Simulation summary

Al2B4N3As3 in Amm2, on the lattice of Ga2B4N3As3 | rVV10 (remark: doubtful) | electron effective mass m*: 0.45 m₀
SnHgZn2S4 in I-42m, -1% biaxial strain in the (001) plane | r2SCAN | volume per atom: 23.9 A^3/atom
Ir3Ni2Cu in P3m1 | vdW-DF (remark: doubtful: it includes the strain energy of another functional's geometry) | formation enthalpy: 0.11 eV/atom
HfSe₆TiZr in Cm | HSE06 | calculated smallest valence-to-conduction band gap at the same k-point: 0.854 eV
Ti2Cu2WRu3 in P4mm | r2SCAN | formation enthalpy: -0.11 eV/atom
Co₅Ir₂Pt₃ in P3m1, biaxial ε_∥ = +2.25%, (0001) plane | optB88-vdW | density of states within about 0.2 eV of the Fermi energy: 1.360 states/eV per atom | spin polarisation of the electronic states near the Fermi level: -19.00 % | max. atomic spin moment m_s: 1.815 Bohr magnetons
CuGe₆Y₂ in Amm2, -1% [010] uniaxial strain | r2SCAN | volume per atom: 19.3 A^3/atom
SrTe3 in P-421m | vdW-DF3-opt2 | elastic stiffness constant C33: 66.32 GPa | elastic stiffness constant C44: 22.28 GPa | Voigt-Reuss-Hill Poisson ratio ν_VRH: 0.254 | v_L (polycrystal): 3.226 km s⁻¹ | speed of sound (shear waves, polycrystal): 1.853 km s⁻¹ | Debye temperature from elastic constants: 192.9 K
hexagonal lanthanum oxysulfide, biaxial ε_∥ = +4.5%, (0001) plane | LDA | volume per atom: 19.9 A^3/atom; vs experiment: unstrained La2O2S (P-3m1): volume 19.70 Å³/atom (diffraction)
F₆MoSr in Fm3̄m | WC | density of states within about 0.2 eV of the Fermi energy: 0.983 states/eV per atom | spin polarisation of the electronic states near the Fermi level: 100 % | isotropic shear modulus μ (Hill approximation): 17.85 GPa | Hill-averaged Young's modulus: 48.36 GPa | elastic stiffness constant C11: 147.1 GPa | elastic stiffness constant C12: 9.50 GPa
Se₈TaW₃ in Pmm2 | rev-vdW-DF2 | density of states within about 0.4 eV of the Fermi energy: 0.312 states/eV per atom
Ga₂InScSe₆ in Imm2 | PBEsol | formation enthalpy: -0.68 eV/atom